First-principles data

LAK run on Hf4Co7Ge6 in Im-3m, neutral Hf vacancy, 34-atom cell, from the pure elements (remark: doubtful: it includes the strain energy of another functional's geometry) finished: ΔEf = 2.5 eV
PBE run on SnMgAs2 in R3m, (11-20) slab, t_film = 4.3 Å finished: E_vac − E_CBM = 4.1 eV
optB88-vdW run on ReAgLiI6 in R3, 2D form, 1L finished: ionization potential (IP) = 5.7 eV
PET-MAD-S 1.6 (machine-learned potential) run on AlGa2As2Sb in P3m1, (11-20) slab, t_film = 8.4 Å finished: surface energy γ = 0.6 J m-2
LAK run on AlSc2InO6 in Cm (remark: doubtful) finished: hole effective mass mh* harmonically averaged over directions = 3.876 m₀
PBE run on chalcopyrite GaAgS2 in I-42d, (110) slab, t_film = 4.1 Å finished: ionization potential (IP) = 6.3 eV
LDA+SOC run on AlCu, (11-20) film, about 10 Å thick, with Ga for the outermost Al finished: electronic density of states near the Fermi level (within about 0.2 eV) = 0.300 states/eV per atom
PBEsol run on TiZrSi2 in Pmc2_1, (010) slab, t_film = 10.3 Å finished: surface energy γ = 2.5 J m-2
PBEsol run on Al2GaSb3 in P3m1, neutral gallium-on-aluminum antisite defect (site 2 of 2), calculated in a cell of 24 atoms finished: mean outward relaxation of the nearest neighbours around the defect = -0.012 Å, largest host-atom relaxation distance = 0.017 Å
LDA run on SnGeO4 in Cmmm, germanium-site aluminum, site fraction 1/4 (remark: doubtful: it includes the strain energy of another functional's geometry) finished: substitution energy = -2.2 eV
r2SCAN+D3(BJ)-ATM run on NbSiAs in P4/nmm, (100) slab, t_film = 5.2 Å finished: workfunction = 4.6 eV
HSE06@PBE run on wurtzite ZnSe, neutral selenium vacancy, calculated in a cell of 36 atoms finished: theoretical largest spacing between adjacent energy levels near the Fermi level = 2.661 eV, theoretical HOMO-LUMO gap = 2.661 eV [experiment: undoped ZnSe (wurtzite, P63mc): band gap = 2.8 eV (300 K, direct)]
PET-OMat-S (machine-learned potential) run on FeSi-type SnRh, (001) slab, t_film = 5.1 Å finished: surface energy γ = 0.9 J m-2
PBEsol run on B20 RuGe, (001) slab, t_film = 9.7 Å finished: surface energy γ = 1.9 J m-2
PBE+D3 run on rock-salt CsF in Fm-3m finished: cell volume per atom = 27 Å^3/atom [experiment: volume = 27.11 Å³/atom (diffraction)]
PBE0@PBE run on rhombohedral InSe, 2D form, 2 layers thick finished: theoretical energy gap = 2.2 eV [experiment: InSe (rhombohedral gamma, R3m): band gap = 1.34 eV (few layers, 12 nm, photoluminescence)]
r2SCAN run on In4PAsSb2 in R3m, neutral phosphorus vacancy, 32-atom simulation cell, with respect to the elemental phases (remark: doubtful: it includes the strain energy of another functional's geometry) finished: ΔEf = 2.0 eV
PBE run on Al2Ga2NAsP2 in Pm finished: average distance between P and its 4 nearest neighbours = 2.372 Å, average distance between As and its 4 nearest neighbours = 2.408 Å
PBE+D3 run on Sb2SSeTe in P2_1/m, 2D form, 2 layers thick finished: ionization potential (IP) = 4.7 eV
RPBE run on Cu finished: cell volume per atom = 12 Å^3/atom [experiment: volume = 11.79 Å³/atom (293 K, diffraction)]
PBE run on ScYLa2O6 in Pm finished: average distance between Y and its 7 nearest neighbours = 2.516 Å, average distance between Sc and its 7 nearest neighbours = 2.441 Å
PBE run on VTaTi6C4 in Cm, titanium-site hafnium (site 4 of 4), site fraction 1/12 finished: electronic density of states near the Fermi level (within about 0.4 eV) = 0.651 states/eV per atom
PBE run on IrO2 in P42/mnm, (100) surface, 6.8 Å film finished: surface energy γ = 1.9 J m-2
PBE run on SnAlCu3Ag3 in Pm, neutral aluminum-on-copper antisite defect (site 3 of 3), 32-atom simulation cell, with respect to the elemental phases finished: ΔEf = -0.1 eV